Calculated properties

beta-CSi, (110) surface, H-terminated 9.2 Å slab | DFT (LDA) | IP 5.26 eV
PbS₂Ta in P6₃/mmc, neutral vacancy on the S sublattice, simulation box of 32 atoms | DFT-PBE (remark: doubtful) | DOS within ~0.4 eV of EF 0.342 states/eV per atom
L12 Mg₃Sn, neutral Mg-on-Sn antisite, 32-atom host supercell, Sn-rich regime | DFT-PBEsol (remark: doubtful) | formation enthalpy 0.95 eV
beta-GaS, sheet, 2 layers thick | PBE+D3(BJ) | computed Eg^dir 2.245 eV [measured: bulk GaS (P63/mmc): smallest direct gap 2.79 eV (powder, diffuse reflectance)]
CsF₂K in P4/mmm, (110) surface, film thickness 5.8 Å | HSE06@PBE | computed Eg^dir 6.157 eV
Ta3Nb5 in Pmmm | DFT-PBEsol | computed energy band gap 0.00 eV
GeS₄Sn in I-4, Sb at the Ge position, substitution level 1/5 | DFT-PBEsol | unit-cell parameter a 5.722 Å | length of lattice vector c 9.568 Å | average nearest-neighbor distance at the 4-coordinate dopant site 2.502 Å | relative variation of the volume per atom 2.678 %
Ge₂Si in Cm, Mn at the Si position, substitution level 1/10 | DFT-PBEsol | substitution energy E_sub 2.05 eV